Computed values

BC8 Si
functional: PBE
ρ_calc: 2.526 g/cm3
average nearest-neighbor distance: 2.334 Å
a-axis lattice constant: 6.660 Å
minimum nearest-neighbour distance for Si: 2.334 Å
experimental value: density = 2.559 g/cm³ (Si-III (gamma), cubic, metastable, after pressure release), a = 6.628 Å (polycrystal, X-ray diffraction)